{"compound": "NbTa", "space_group": "Cmmm", "method": "MACE-MPA-0 (machine-learned potential)", "volume per atom [Å3/atom]": 18.3}
{"compound": "ordered AlP0.25As0.75", "space_group": "R3m, no. 160", "method": "DFT (PBEsol)", "volume per atom [Å3/atom]": 22.3}
{"compound": "hexagonal NiSe", "space_group": "P63/mmc", "method": "MACE-MPA-0 (machine-learned potential)", "volume per atom [Å3/atom]": 15.6, "experiment": "volume = 15.55 Å³/atom (diffraction)"}
{"compound": "C4HfWZr2", "space_group": "Cm, no. 8", "system": "uniaxially strained by +0.5% along [001]", "method": "PET-OMAD-S (machine-learned potential)", "volume per atom [Å3/atom]": 11.8}
{"compound": "Sn2S3Se", "space_group": "Cm", "system": "Cm order with 33% unlike pairs", "method": "r²SCAN+rVV10", "volume per atom [Å3/atom]": 23.9}
{"compound": "Y2Zn2MnO7", "space_group": "P-421m", "method": "PBE+U", "volume per atom [Å3/atom]": 13.0}
{"compound": "AlGaIn2P4", "space_group": "P3m1, no. 156", "system": "P3m1 atomic arrangement with 20% mixed pairs", "method": "GFN1-xTB (tight binding)", "volume per atom [Å3/atom]": 24.0}
{"compound": "titania(B)", "space_group": "C2/m, no. 12", "method": "PET-OMAD-S (machine-learned potential)", "volume per atom [Å3/atom]": 11.8, "experiment": "TiO2 (P42/mnm): volume = 10.38 Å³/atom (diffraction)"}
{"compound": "LuAlO3 (LuAP)", "space_group": "R-3, no. 148", "method": "DFT-LDA", "volume per atom [Å3/atom]": 10.6}
{"compound": "CsCl-type RbBr", "space_group": "Pm-3m", "method": "revPBE+D3(BJ)", "volume per atom [Å3/atom]": 35.9, "experiment": "RbBr (Fm-3m): volume = 40.65 Å³/atom (diffraction)"}
{"compound": "AuCu3Sn4", "space_group": "P2/m, no. 10", "method": "DFT (PBEsol)", "volume per atom [Å3/atom]": 19.4}
{"compound": "CsCl-type cobalt monosilicide", "system": "+2.4% (111) biaxial strain", "method": "DFT (PBE)", "volume per atom [Å3/atom]": 11.1}
{"compound": "ScHf2TaO8", "space_group": "I-4", "method": "MACE-MPA-0 (machine-learned potential)", "volume per atom [Å3/atom]": 11.2}
{"compound": "rock-salt HfN", "space_group": "Fm-3m", "method": "DFT (PBE)", "volume per atom [Å3/atom]": 11.7, "experiment": "volume = 11.53 Å³/atom (diffraction)"}
{"compound": "zinc-blende gallium bismuthide", "space_group": "F-43m, no. 216", "method": "PBEsol+D3", "volume per atom [Å3/atom]": 31.0}
{"compound": "NiAs-type niobium monosulfide", "method": "SevenNet-0 (machine-learned potential)", "volume per atom [Å3/atom]": 15.9, "experiment": "volume = 15.42 Å³/atom (diffraction)"}